Computed values

crystal & space group & system & experiment & functional & remark & result \\
\hline
tetragonal gamma-LiAlO2 & - & - & formation enthalpy -1190 kJ/mol, or -3.08 eV/atom (298 K, Kubaschewski's thermochemical tables) & DFT (PBEsol) & - & formation energy -2.75 eV atom⁻¹ \\
Si2CO6 & C2 & - & - & MACE-MPA-0 (machine-learned potential) & - & formation energy -2.27 eV atom⁻¹ \\
titanium niobium oxide TiNbO4 & Cmmm & (010)-oriented surface, film 10.1 angstroms in thickness & - & RPBE & doubtful: it includes the strain energy of another functional's geometry & surface formation energy 0.37 J m-2 \\
ilmenite-type MgSnO3 & R-3 & neutral Mg-on-Sn antisite, 40-atom cell & - & DFT (PBEsol) & - & net magnetic moment of the simulation cell (spin only) 1.999 μB; max. atomic spin moment ms 0.194 μB \\
InAl3N3P & Cm & - & - & PBE+D3 & - & electronic DOS in a window of about ±0.4 eV centered on the Fermi energy 0.088 states/eV per atom \\
Ni (001) & - & film 10.6 angstroms in thickness & bulk Ni (Fm-3m): band gap 0 eV (a metal, no gap) & WC & - & computed Eg 0.00 eV \\
ReAg2Cl6 & R-3 & sheet, 1 layer & - & r²SCAN+rVV10 & - & max. atomic spin moment ms 2.476 μB \\
SiO2 & - & (0001)-oriented film, slab thickness of about 9 Å & - & revTPSS & - & ionisation energy 8.44 eV \\
niobium indium carbide Nb4InC3 & P63/mmc & Zr-for-Nb substitution (ZrNb) (6-fold site), 12.5% Zr substitution & - & DFT (PBEsol) & - & electronic DOS in a window of about ±0.4 eV centered on the Fermi energy 0.263 states/eV per atom \\
Ag2Ti2SiGe & Pmn21 & - & - & DFT (PBEsol) & - & electronic DOS in a window of about ±0.4 eV centered on the Fermi energy 0.728 states/eV per atom \\
B20 MnSi & P213 & (001) surface, 9.0 Å film & - & DFT (PBE) & - & mean nearest-neighbour distance 2.333 Å; film thickness measured between the outermost atomic centers 7.633 Å; shortest nearest-neighbor distance 2.293 Å \\
CaB3C3 & R3m & neutral vacant B site (VB), 28-atom supercell & - & DFT (PBEsol) & - & electronic DOS in a window of about ±0.4 eV centered on the Fermi energy 0.196 states/eV per atom \\